First-principles data

With PBEsol+SOC, we obtain for As2 K1 Ta1 in I-42d (remark: doubtful: it includes the strain energy of another functional's geometry) an energy of formation of -0.1 eV/atom. With DFT (PBEsol), we obtain for Ni6 Sb1 Si1 in P4/mmm an energy of formation of -0.3 eV/atom. With AM05, we obtain for In2 Mg1 Pd3 in P-3m1 an energy of formation of -0.6 eV/atom. With r2SCAN meta-GGA, we obtain for In4Ga3Sb2As5 in R3m an energy of formation of -0.3 eV/atom. Calculations on Pd1 Ti1 Zr1 in P4/mmm with optB86b-vdW yield an energy of formation of -0.5 eV/atom. Calculations on La1 Ni1 Y2 in P4mm with vdW-DF-cx yield an energy of formation of -0.1 eV/atom. With SOGGA11, we obtain for MgGa2SnO6 in P-3m1 (remark: doubtful: it includes the strain energy of another functional's geometry) an energy of formation of -1.5 eV/atom. With r2SCAN meta-GGA, we obtain for Al2 O6 Zn3 in R3m an energy of formation of -2.3 eV/atom. Calculations on Ga3 Hf1 Ti2 in P-3m1 with r2SCAN+D3(BJ) yield an energy of formation of -0.4 eV/atom. Calculations on Al1 Sn1 Ti6 in P4/mmm with SCAN (remark: doubtful: it includes the strain energy of another functional's geometry) yield an energy of formation of -0.3 eV/atom. With optB88-vdW, we obtain for Cu1 Ti1 in Cmmm an energy of formation of -0.1 eV/atom. In experiments on Cu1 Ti1 (P4/nmm), the formation enthalpy is -22.2 kJ/mol, or -0.115 eV/atom (powder, calorimetry). With r2SCAN meta-GGA, we obtain for Al3 Cu1 Fe2 in P4/mmm an energy of formation of -0.2 eV/atom. With GAM, we obtain for In4NSb2As in Pm an energy of formation of 0.2 eV/atom. With r2SCAN meta-GGA, we obtain for Pd1 Pt1 Sn4 in P4/mmm an energy of formation of -0.4 eV/atom. Calculations on As1 Cd4 Cs1 P2 in P4/mmm with SevenNet-0+D3(BJ) (machine-learned potential) yield an energy of formation of -0.2 eV/atom. With r2SCAN meta-GGA, we obtain for ordered LiMg0.5Cd0.5P in P-4m2 an energy of formation of -0.7 eV/atom. With HSE06 hybrid DFT, we obtain for KSrPdAg in Amm2 (remark: doubtful: it includes the strain energy of another functional's geometry) an energy of formation of -0.2 eV/atom. Calculations on Cd4 Hg2 S1 Te5 in P3m1 with AM05 yield an energy of formation of -0.3 eV/atom. With PET-MAD-S 1.6 (machine-learned potential), we obtain for Au1 Ba1 In3 in I4mm an energy of formation of -0.6 eV/atom. With HSE06 hybrid DFT, we obtain for N4 Nb1 Ru1 Ti2 in P3m1 (remark: doubtful: it includes the strain energy of another functional's geometry) an energy of formation of -1.0 eV/atom. With DFT (PBEsol), we obtain for ordered Ba0.25Ca0.75Se in P4/mmm an energy of formation of -2.0 eV/atom. Calculations on chalcopyrite LiInS2 with MS2 (remark: doubtful: it includes the strain energy of another functional's geometry) yield an energy of formation of -1.1 eV/atom. With DFT (PBEsol), we obtain for Pb1 Se3 Te2 Zn4 in Cm an energy of formation of -0.5 eV/atom. Calculations on La2 N1 O3 Pt2 in Fmmm with DFT (PBEsol) yield an energy of formation of -1.5 eV/atom. With r2SCAN meta-GGA, we obtain for Cu1 P2 Tb1 in I-4m2 an energy of formation of -0.9 eV/atom. Calculations on Sb2 Se2 Te1 in R-3m with r2SCAN+SOC (remark: doubtful: it includes the strain energy of another functional's geometry) yield an energy of formation of -0.2 eV/atom. With SevenNet-l3i5 (machine-learned potential), we obtain for Mo2 Si3 V1 in Amm2 an energy of formation of -0.4 eV/atom. Calculations on Hf3 Sc1 Ti2 in P-62m with HSE06 hybrid DFT (remark: doubtful: it includes the strain energy of another functional's geometry) yield an energy of formation of 0.0 eV/atom. With PET-OMat-S (machine-learned potential), we obtain for MgPdGa in P-6m2 an energy of formation of -0.6 eV/atom. With DFT (PBEsol), we obtain for Co5 Cu4 La2 Ni1 in Cmmm an energy of formation of 0.0 eV/atom. With DFT (PBEsol), we obtain for Ga6 La1 Zn1 in P4/mmm an energy of formation of -0.3 eV/atom. Calculations on Cl4 Fr2 Ge1 in I4/mmm with r2SCAN meta-GGA yield an energy of formation of -1.7 eV/atom.